Q: What does r²SCAN+rVV10 give for the band of the bend of GeH bonded to three Si (2 modes per cell) at the reacting site after the step PH3(g) → PH2* + H* (at the two atoms of one dimer (bare Si and bare Ge)) on (2×1) reconstruction of clean Si(001) (2.4 nm² cell) (remark: the product may have lower forms)?
A: The intensity-weighted average harmonic wavenumber is 571 1/cm and the harmonic wavenumber after deuteration (H → D) is 406 1/cm.

Q: What does RPBE//rev-vdW-DF2 give for CH<sub>3</sub> adsorbed on Mo(110) (1.12 nm² cell) (remark: a forced packing, past saturation)?
A: The mean energy of adsorption per adsorbed species at 11.6 nm⁻² (more negative = stronger binding, zero = unbound) is -1.02 eV.

Task: estimate the ωB97M-V//ωB97X-D3(BJ) result for gaseous WHF5 (name: pentafluorohydridotungsten).
Answer: cation relaxation energy (E<sub>rearranged</sub> − E<sub>neutral</sub> geometry) -4.10 eV and energy of the relaxed anion relative to the anion at the neutral geometry -0.76 eV

Task: estimate the r²SCAN+rVV10//rev-vdW-DF2 result for the reaction CH3CH2NHCH3* → CH3CHNHCH3* + H* on Ru(0001) (remark: the same calculation in rev-vdW-DF2 missed its lab check).
Answer: energy barrier for the surface reaction from the adsorbed initial state 0.57 eV and transition-state energy relative to the gas-phase reactant -1.06 eV

Q: What does r²SCAN give for an In atom (neighbours O at 2.10, 2.11, 2.13, 2.17 and 2.21 Å; nearest metal Zn at 3.16 Å; 5.15 Å from the defect) at an O vacancy holding one H (charge 0; as H on metal; the missing O was bonded to 1 In, 1 Ga and 1 Zn; nearest metals In at 1.9 Å, Zn at 2.0 Å, Ga at 2.3 Å, In at 2.8 Å and In at 3.5 Å) in glassy InGaZnO<sub>4</sub> (remark: a learned potential made the glass; it may ionize in a larger cell; this form is never the stable one in HSE06)?
A: The site-projected s spin magnetisation (PAW sphere) is 0.007 electrons, the p component of the local spin magnetization in the PAW sphere is 0.001 electrons and the d component of the site-projected spin magnetisation (PAW sphere) is 0.001 electrons.

Task: estimate the PBEsol (partly with r²SCAN force constants) + T-matrix and Boltzmann transport result for a chlorine dopant on a carbon site in 4H-silicon carbide [P6<sub>3</sub>mc, #186] (4H polytype, hexagonal (h) C site, charge +3, no free-carrier scattering, averaged over directions) (remark: the same calculation in r2SCAN missed its lab check on dopants that give free carriers; the defect's scattering is probably a little low; from a small supercell, whose images affect the defect strongly).
Answer: lattice thermal conductivity at 300 K for a defect concentration of 1 × 10¹⁷ cm⁻³ 424 W/m-K, lattice component of the thermal conductivity at 300 K with 1 × 10¹⁸ defects per cm³ 416 W/m-K, κ<sub>L</sub> at 300 K with 1 × 10¹⁹ defects/cm³ 359 W/m-K, phonon thermal conductivity at 300 K and a defect density of 1 × 10²⁰ cm⁻³ 213 W/m-K and κ<sub>lat</sub>(300 K) at a defect concentration of 1×10²¹ cm⁻³ 95.8 W/m-K

Task: estimate the r²SCAN+rVV10 result for pseudomorphic Pd on TiN(111) with a full monolayer of O on the next N sites (1 monolayer) (remark: an idealized termination).
Answer: E<sub>vac</sub> − E<sub>F</sub> 4.87 eV, nearest-neighbour distance between first-layer atoms and substrate O atoms 2.12 angstrom, QTAIM (Bader) charge per atom of the first layer 0.15 e, layer-resolved Hirshfeld spin moment per atom of the top layer, absolute value 0.58 μB and top-layer d-band centroid relative to the Fermi energy -1.66 eV

Q: What does HSE06//r²SCAN+rVV10 give for the removal of one surface atom as NH3(g) on initially bare AlN(10-10), after adsorbing 8.6 H per nm² (0.93 nm² cell) (remark: not checked against measurements; an upper bound)?
A: The E<sub>rem</sub>, lowest value among the sites found, any ligands sourced from the surface is 5.71 eV.

Task: estimate the a collision-limit estimate on r²SCAN-D4//PBE0-D3(BJ) result for the gas-phase reaction TaCl4(NEtMe) → TaCl4 + NEtMe (remark: not checked against measurements).
Answer: log10 of the upper-bound first-order rate constant (s⁻¹) in the high-pressure limit at 200 °C -12.8, log10 of the upper-bound first-order rate constant (s⁻¹) in the high-pressure limit at 300 °C -7.2 and log10 of the upper-bound first-order rate constant (s⁻¹) in the high-pressure limit at 400 °C -3.3

Task: estimate the CCSD(T)//ωB97X-D3(BJ) result for the FeI⁻ + CO⁺ ion-pair channel of gas-phase FeI(CO) under electron impact (remark: not checked against measurements).
Answer: minimum energy thermochemically required for the reaction at 0 K 13.92 eV

Task: estimate the PBEsol ΔSCF on r²SCAN+rVV10 geometries result for a surface Al atom (bonded to 5 O; 1.9 Å below the adsorbate-free surface's top heavy atom) beside intact adsorbed AlMe2(OiPr) on amorphous Al<sub>2</sub>O<sub>3</sub> with a surface OH density of 7.2 nm⁻² (coverage 0.90 per nm²) (remark: its lab check passed, but had no case like this; one small patch, and a learned potential made the glass; the surface is metastable, as it has a lower form; its calibration, in a metal, may not carry over; a bond of the surface opens).
Answer: Al 2p3/2 binding energy (referenced to the vacuum level of the adsorbate-free surface, calibrated to one measured line) 79.57 eV

Q: What does GGA-PBEsol give for anatase TiO2 with 1 Be for Ti and 1 O vacancy in 12 formula units (lowest arrangement found, stress-free, space group Cm, the ideal anatase cell's axes a ≤ b) (remark: not checked against measurements)?
A: The unit-cell edge length a is 3.678 angstrom, the b lattice parameter is 3.780 angstrom, the unit-cell dimension c is 9.728 angstrom, the V<sub>cell</sub>/Z is 33.80 Å3 and the maximum deviation of the cell angles from 90° is 1.5 °.

Task: estimate the r²SCAN-D4//ωB97X-D3(BJ) result for gaseous MoCl4(PMe3)2 (name: tetrachlorobis(trimethylphosphine)molybdenum) (remark: not checked against measurements).
Answer: VIE 7.34 eV, IP_ad 7.04 eV, vertical electron affinity EA_v 2.14 eV, AEA 2.52 eV and anion vertical detachment energy 2.65 eV

Task: estimate the r²SCAN result for orthorhombic TiPdSi [Pnma, #62] (axes b < a < c).
Answer: lattice parameter along the a axis 6.335 angstrom, b-axis lattice constant 3.767 angstrom and cell length c 7.388 angstrom
In the lab, it shows a = 6.324, b = 3.779, c = 7.394 Å (quoted from experiment, on the paper's own axes).

Q: What does PBEsol on rescaled r²SCAN geometries give for a free-standing 0.56 nm diameter [111] nanowire of Rh [Fm-3m] (12 atoms per repeat, 300 K, current along the wire) (remark: not checked against measurements; a lower magnetic state may have been missed)?
A: The ballistic electrical conductance for a chemical potential shift of -0.2 eV is 3.44 G₀, the ballistic electrical conductance for a chemical potential shift of -0.1 eV is 3.85 G₀, the ballistic electrical conductance for a chemical potential shift of +0.1 eV is 3.01 G₀ and the ballistic electrical conductance for a chemical potential shift of +0.2 eV is 3.74 G₀.

Q: What does CCSD(T)//ωB97X-D3(BJ) give for the gas-phase dissociative ionization e⁻ + RhCl2(OH) → RhCl2⁺ + OH + 2 e⁻ (remark: not checked against measurements; some of this molecule's thresholds have a large triples correction; a ground state's spin is unsure)?
A: The minimum energy thermochemically required for the reaction at 0 K is 12.43 eV.

Task: estimate the HSE06-D3(BJ)//r²SCAN+rVV10 with a CCSD(T) cluster correction result for the etch step (*CH2)(*O)2SiF + HF(g) + H2O(g) → (*CH2)(*O)SiF2 + *OH + H2O(g) (HF breaking the Si-O back bond, with H2O as the proton's relay; CH2 in place of one of the site's O neighbours) on α-cristobalite SiO2(101) with 4.9 single silanols per nm² (1.63 nm² cell) (remark: r2SCAN+rVV10 missed its lab check on barriers).
Answer: E<sub>act</sub> (adsorbed reactants → TS) 1.59 eV, relative TS energy (separated reactants = 0) 0.41 eV and reverse activation energy relative to the adsorbed products 0.59 eV

Q: What does PBEsol on HSE06+D3(BJ) geometries give for interstitial H (charge +1; 3.7 Å into the amorphous HfO2 from the interface; nearest its centre are H at 0.0 Å, O at 1.0 Å and O at 1.4 Å) in a stack of non-crystalline HfO<sub>2</sub> on top of a single MoS<sub>2</sub> monolayer (remark: atoms' shifts narrowly missed their lab check; one small model of the interface)?
A: The change in initial-state O 1s binding energy caused by the defect at one atom 1.0 Å from its centre is 1.10 eV, the change in initial-state O 1s binding energy caused by the defect at one atom 1.4 Å from its centre is 0.45 eV, the change in initial-state Hf 4f binding energy caused by the defect at one atom 2.3 Å from its centre is 0.41 eV, the change in initial-state O 1s binding energy caused by the defect at one atom 2.4 Å from its centre is 0.25 eV, the change in initial-state Hf 4f binding energy caused by the defect at one atom 2.5 Å from its centre is 0.20 eV and the change in initial-state Hf 4f binding energy caused by the defect at one atom 2.7 Å from its centre is 0.43 eV.

Q: What does r²SCAN give for O interstitial in amorphous In-Ga-Zn-O (In:Ga:Zn = 4:1:1) (at a site where it rests at charge 0 as a peroxide ion, with O bonded to In at 2.15 Å, In at 2.37 Å, and O bonded to In at 2.15 Å, In at 2.28 Å, In at 2.38 Å) (remark: a learned potential made the glass; not checked against measurements, and a related check on crystals missed; a single hole may be bound too weakly; one site in one model)?
A: The effective U parameter (correlation energy) is -0.58 eV.

Q: What does r²SCAN give for a Ga atom (bonded to 4 O at 1.81 to 1.96 Å) in gallium zinc oxide (amorphous, 5 Ga per 1 Zn) (defect-free, quenched sample 1) (remark: such values missed their lab check; a learned potential made the glass)?
A: The nuclear quadrupole coupling constant C_Q of ⁷¹Ga is 17.1 MHz and the quadrupolar asymmetry parameter η<sub>Q</sub> is 0.67.

Task: estimate the r²SCAN with semicore states result for an O atom (bonded to 3 In and 1 Ga at 1.84 to 2.55 Å) in indium gallium oxide (amorphous, 1 In per 5 Ga) (defect-free, quenched sample 2) (remark: such values missed their lab check; a learned potential made the glass).
Answer: ¹⁷O C_Q 2.51 MHz

Task: estimate the B3LYP-D4/C-PCM result for aqueous-phase Si–C bond cleavage by H2O in a SiF<sub>3</sub>-CH<sub>3</sub> cluster model of low-k organosilicate glass (1 further explicit water, in pure water, associative path) (remark: this method missed its lab check; a lower path may exist).
Answer: increase in Gibbs energy at 25 °C across the pair of points setting the barrier in ωB97M-V 202.0 kJ mol⁻¹

Q: What does r²SCAN+rVV10 give for the reaction OH* + aniline → NHPh* + H2O (surface group's replacement) on hydroxylated anatase TiO2(001), with 4.7 terminal OH per nm² (1.28 nm² cell) (remark: not checked against measurements; the barrier may be largely the molecule's release from another site)?
A: The barrier height referenced to the adsorbed state is 1.13 eV, the saddle-point energy relative to the separated reactants is 0.05 eV, the reverse activation energy from the adsorbed products is 0.09 eV and the overall energy barrier including desorption (largest rise from any state to a later one) is 1.49 eV.

Task: estimate the ωB97X-D3(BJ) result for gaseous pyridine⁺ (doublet, cation of: pyridine).
Answer: distance between bonded carbon and hydrogen atoms 1.085 angstrom, bond length d_C–C 1.395 angstrom and distance between bonded carbon and nitrogen atoms 1.307 angstrom

Q: What does PBEsol (partly with r²SCAN force constants) + T-matrix and Boltzmann transport give for Nb on Hf's site in monoclinic HfO2 [P21/c] (charge +1, no free-carrier scattering, 1e20 defects/cm³) (remark: the same calculation in r2SCAN missed its lab check on dopants that give free carriers; the defect's scattering is probably a little low; the host's anharmonic force constants fit less well than usual)?
A: The avg. phonon-defect relaxation rate 1/τ<sub>def</sub> (f = 1.5 THz) is 0.53 ns⁻¹, the avg. phonon-defect relaxation rate 1/τ<sub>def</sub> (f = 2 THz) is 1.7 ns⁻¹, the avg. phonon-defect relaxation rate 1/τ<sub>def</sub> (f = 3 THz) is 8.4 ns⁻¹, the avg. phonon-defect relaxation rate 1/τ<sub>def</sub> (f = 4 THz) is 24 ns⁻¹, the avg. phonon-defect relaxation rate 1/τ<sub>def</sub> (f = 6 THz) is 49 ns⁻¹ and the avg. phonon-defect relaxation rate 1/τ<sub>def</sub> (f = 8 THz) is 76 ns⁻¹.

Task: estimate the PBEsol + Landauer transport result for Mn at the Σ5 (210)[001] symmetric tilt grain boundary of Cu (fcc) (substituting for Cu, 3.5 solute atoms per nm²) (remark: the same calculation in r2SCAN missed its lab check on pure metals' clean boundaries; what a magnetic solute adds depends strongly on the functional; may not be converged).
Answer: specific resistance for spin-up electrons 0.344 fΩ m² and specific resistance, ↓ spin channel only 0.803 fΩ m²

Task: estimate the scalar-relativistic LDA result for a neutral F atom interacting with a neutral I atom in vacuum (lowest electronic state found, head-on collision, by centre-of-mass energy) (remark: not checked against measurements).
Answer: turning-point distance for a collision energy of 1000 eV 0.4877 angstrom and turning-point distance for a collision energy of 3000 eV 0.3211 angstrom

Task: estimate the transition-state theory on rev-vdW-DF2//r²SCAN+rVV10 (no better than guessing on published processes) result for the initial uptake of tetrakis(dimethylamido)zirconium after the inhibitor acetic acid (100 Pa; a layer with a one-molecule gap in each cell wherever it stays) on bare Cu(111) versus amorphous SiO2 with 4.1 OH per nm² (precursor at 10 Pa) (remark: this method missed its lab check on sticking probabilities; first steps on ideal surfaces, not a film's selectivity; one patch of a glass that a learned potential made; the slab has a lower form; this approach missed its lab check on selectivity; uptake on Cu(111) is rough; uptake on SiO2 is rough).
Answer: log10 of the ratio of the uptake rate on Cu(111) to that on SiO<sub>2</sub> at 150 °C -5.1

Q: What does r²SCAN on r²SCAN+rVV10 geometries give for a freestanding Hf<sub>0.5</sub>Zr<sub>0.5</sub>O<sub>2</sub> membrane with (101) faces and 12 cation layers, derived from the polar oIII polymorph (Pca2_1) (polar axis c, Hf and Zr in alternate planes, with 1 × (OH⁻ added on the positive face and H⁺ added on the negative face) per 37 Å² cell) (remark: not checked against measurements)?
A: The surface formation energy (mean of both faces, relative to the crystal and free H2O at 0 K) is 1.26 J m⁻², the energy measured from the monoclinic (P21/c) bulk and a reservoir of free H<sub>2</sub>O at 0 K is 296.2 meV per cation, the polymorph energy of the bulk from which the slab was cut, measured from the monoclinic (P21/c) bulk is 54.6 meV per cation and the total-energy change per pair of compensating surface charges, relative to the bare film, with H<sub>2</sub>O consumed (negative if favored) is -3.662 eV.

Task: estimate the r²SCAN result for an O atom (bonded to 2 Ga and 2 Zn; 2.80 Å from the defect) at an O vacancy holding two H (charge 0; as two H on metals; the missing O was bonded to 1 Ga and 3 Zn; nearest metals Ga at 1.9 Å, Zn at 2.0 Å, Zn at 2.0 Å, Zn at 2.3 Å and Ga at 3.4 Å) in amorphous In-Ga-Zn oxide (In:Ga:Zn = 1:3:6) (remark: not checked against measurements; a learned potential made the glass; with the core hole its sign may differ).
Answer: initial-state O 1s core-level shift (CLS) from the mean O binding energy in the defect-free film 0.65 eV and defect-induced initial-state shift in the O 1s binding energy of the same atom -0.07 eV

Task: estimate the ωB97M-V/C-PCM//B3LYP-D4 result for Si-Ge bond oxidation in SiGe (modeled as a SiH<sub>2</sub>(OH)-GeH<sub>3</sub> cluster) by peracetic acid (PAA) in aqueous solution (3 further explicit waters, etchant at 1 mol/L, multistep oxidation) (remark: this method missed its lab check).
Answer: ΔG(separated reactants → reactant complex) at 25 °C 27.3 kJ mol⁻¹, ΔG(separated reactants → TS1) for Si-O formation with 2 H transfers at 25 °C 81.9 kJ mol⁻¹, ΔG of the first intermediate (adduct) vs. separated reactants at 25 °C 77.2 kJ mol⁻¹, G(INT2, adduct) − G(separated reactants) at 25 °C 31.0 kJ mol⁻¹, Gibbs energy of the third transition state relative to the separated reactants (Si-O forms, Ge-O forms, Si-Ge breaks and O-O breaks, 25 °C) 85.6 kJ/mol and Gibbs free energy of the product complex relative to the separated reactants at 25 °C -440.7 kJ mol⁻¹

Q: What does RPBE on rescaled rev-vdW-DF2 geometries give for Ta in place of one Ir atom 4.4 Å below the Al/Ir-terminated IrAl(110) surface (remark: the same calculation in rev-vdW-DF2 missed its lab check on pure metals)?
A: The energy to replace one iridium atom with tantalum using the elemental solids as reservoirs is 2.82 eV.